Computed values

| compound | space group | case | measured | method | remark | bulk modulus [GPa] |
|---|---|---|---|---|---|---|
| ZnGeN2 | R3m | - | - | PET-OMAD-S+D3(BJ) (machine-learned potential) | - | 167 |
| AlLa2O6Ru | R-3 | - | - | SevenNet-0 (machine-learned potential) | - | 174 |
| B20 MnSi | P213 | - | bulk modulus = 164 GPa | DFT-PBE | - | 207 |
| AlAsGaSb | P3m1 | lattice fixed to that of GaAlPSb | - | PBE+D3 | - | 74 |
| rutile NbO2 | P42/mnm | - | NbO2 (phase not stated): bulk modulus = 236 GPa (298 K, adiabatic) | DFT-PBE | - | 234 |
| MoNb | Pm-3m | - | - | PET-OMat-S (machine-learned potential) | - | 211 |
| Nb2Se5 | Pmmn | - | - | DFT-PBEsol | - | 28 |
| antifluorite Mg2Si | - | - | bulk modulus = 55 GPa | PET-OMat-S (machine-learned potential) | - | 61 |
| C4CrNbTa4 | C2/m | - | - | PET-OMat-S (machine-learned potential) | - | 243 |
| AgZr | R-3m | - | - | DFT-PBEsol | - | 104 |
| Co4NiSi10 | C2/m | - | - | MACE-MPA-0 (machine-learned potential) | - | 191 |
| CN4Zr5 | R-3m | - | - | PET-OMAD-S (machine-learned potential) | - | 232 |
| cubic BSb | - | - | - | rev-vdW-DF2 | - | 96 |
| CoPtSi | F-43m | - | - | MACE-MPA-0 (machine-learned potential) | - | 181 |
| Hf2SSe3 | P3m1 | - | - | rev-vdW-DF2 | - | 37 |
| GeO6SnZn2 | R3 | - | - | PET-OMAD-S (machine-learned potential) | - | 196 |
| Al6Au5Pd | C2/m | - | - | MACE-MPA-0 (machine-learned potential) | - | 88 |
| AlCCrNb | P63mc | - | - | PET-OMat-S (machine-learned potential) | - | 155 |
| ordered CdI1.5Cl0.5 | R-3m | - | - | vdW-DF-cx | - | 18 |
| cubic BaO3Sn | Pm-3m | Pm-3m starting model | bulk modulus = 145.8 GPa (polycrystal, 95% dense, ultrasonic pulse-echo) | DFT-PBEsol | - | 150 |
| B4Ir5 | P63/mmc | - | B4Ir5 (I41/a): bulk modulus = 310 GPa (powder, synchrotron XRD in diamond anvil cell) | PET-OMat-S (machine-learned potential) | - | 294 |
| AuPb2Zr | P4/nmm | - | - | EAM (force field) | doubtful: it relaxed to a cell whose proportions differ from the given one's by over 8% | 53 |
| CsI6RbTe | F-43m | - | - | PET-OMat-S (machine-learned potential) | - | 7 |
| O6SnSr2Ta | Fm-3m | - | - | MACE-MPA-0 (machine-learned potential) | - | 112 |